Simulation summary

With r2SCAN, we obtain for the MgBeSi₂As₄(103) surface (No. 82) (remark: may be polar) a specific surface energy of 0.88 J m⁻².
With r²SCAN+rVV10, we obtain for BeAu₂O₃(OH)F (No. 11) a cell volume per atom of 12.1 A^3/atom.
With r2SCAN, we obtain for the TaNbO₅(100) surface (No. 62) a specific surface energy of 0.67 J m⁻².
With r2SCAN, we obtain for TiNiSi (No. 189) a cell volume per atom of 12.9 A^3/atom. As measured, TiNiSi (Pnma) has a volume of 13.19 Å³/atom (diffraction).
Calculations on the CaLaSi₂(001) surface (No. 38) with r2SCAN yield a specific surface energy of 0.65 J m⁻².
With r²SCAN+rVV10, we obtain for Sr2Bi2O7 (Imma) a cell volume per atom of 15.0 A^3/atom.
With r2SCAN, we obtain for RbLaZrO₄ (No. 113) a crystallographic density Dx of 5.41 g/cm3, a ΔE vs. competing phases of -17 meV per atom and an energy of cohesion of 6.41 eV/atom.
With r2SCAN, we obtain for LiTi₄S₈ (No. 216) a cell volume per atom of 19.3 A^3/atom.
Calculations on BaPdSi (P213) with r2SCAN yield a cell volume per atom of 25.1 A^3/atom.
With r2SCAN, we obtain for Rb6K12Tm5IrV12O48 (P-31m) a crystallographic density Dx of 4.19 g/cm3 and a ΔE vs. competing phases of 7 meV per atom.
With r2SCAN, we obtain for the (0001) surface of Pt8Zn (P-3m1) a workfunction of 5.60 eV.
Calculations on the V₃O₅(023) surface (No. 63) with r²SCAN+rVV10 yield a workfunction of 4.34 eV.
With r2SCAN, we obtain for the (001) surface of Ti3Hg2B4 (Immm) (slab: large) an E_ads(H) from r2SCAN of 0.26 eV.
Calculations on the Zr₁₉N₂₀(011̄2) surface (No. 160) with r2SCAN yield a specific surface energy of 2.26 J m⁻².
With HSE06, we obtain for Rb4NaVWO4F8 (P21/m) a computed bandgap energy of 4.72 eV.
With r2SCAN, we obtain for interstitial He in Y2ScSiC (Cmcm) a change in total magnetic moment of the cell on adding one He atom of 0.68 μB.
With HSE06, we obtain for Li₂H₃IO₆ (No. 173) a computed bandgap energy of 4.61 eV.
With PBEsol, we obtain for Ca4Cu3Ga (Amm2) a magnetic moment of 0.00 μB/atom.
Calculations on VSb₂I₂ (No. 166) with r²SCAN+rVV10 (remark: the magnetic order is undecided) yield a magnetic moment of 0.60 μB/atom.
With r2SCAN, we obtain for Gd3Mg2AlSi2O12 (I41/acd) an elastic shear modulus of 92 GPa and a Young modulus of 233 GPa.
With r2SCAN, we obtain for a neutral O vacancy in La4Pt6O19 (P-3m1) (O-rich) a defect formation enthalpy ΔHf of 1.81 eV.
Calculations on KAc₃GeTe₃ (No. 11) with r²SCAN+rVV10 yield a cell volume per atom of 38.0 A^3/atom.
Calculations on SiSe2 (P21/c) with DD-RSH-CAM with spin-orbit coupling yield a computed bandgap energy of 3.74 eV. Experimentally, SiSe2 (phase not stated) has a band gap of 2.4 eV.
With HSE06, we obtain for Cu₂SiO₃ (No. 194) a computed smallest valence-to-conduction band separation at the same k-point of 3.73 eV, a crystallographic density Dx of 2.59 g/cm3 and a ΔE vs. competing phases of 62 meV per atom.
With r2SCAN, we obtain for the SrTa₂As₂O₉(0001) surface (No. 166) an ionization energy of 6.44 eV.
Calculations on W3Te2Se4 (C2/c) with r²SCAN+rVV10 yield a cell volume per atom of 22.6 A^3/atom.
Calculations on Na3As (P63/mmc) (temperature: 300, carriers: electrons, doping: 19) with strained cells' stresses (r²SCAN+rVV10) yield a longitudinal modulus M passed to AMSET of 47 GPa.
Calculations on CaNi₉Rh₃Ge₂As₅ (No. 6) with r2SCAN yield a crystallographic density Dx of 8.32 g/cm3, a ΔE vs. competing phases of 108 meV per atom, an energy of cohesion of 4.47 eV/atom and a DOS at the Fermi level of 0.67 per eV per atom.
With r²SCAN+U, we obtain for Ba₈Cu₄(BO₄)(AsO₄)₆(ClO₄) (No. 6) a cell volume per atom of 17.0 A^3/atom.
With r2SCAN, we obtain for BaSrScO₃Cl (No. 113) a computed bandgap energy of 4.31 eV.
Calculations on Mg₁₆Cd₇Sb₂Te₂₃ (No. 1) with HSEsol yield a ΔEf of -0.80 eV/atom.
Calculations on the Cs₉AsTe₃(111) surface (No. 221) with r²SCAN+rVV10 yield an ionization potential (semilocal DFT) of 1.67 eV and a semi-local DFT electron affinity (EA) of 0.85 eV.